Within r2SCAN, at 300 K with vibrations, Ca2Pd2In in C2/c is found to have an equilibrium volume at 300 K (r2SCAN + phonons) of 23.27 Å³ per atom.
Nd₃S₄ in I4/mmm was studied in r2SCAN, at 300 K with vibrations, where its equilibrium volume at 300 K (r2SCAN + phonons) equals 26.99 Å³ per atom. Experiment gives Nd3S4 (I-43d) a volume of 22.13 Å³/atom (diffraction).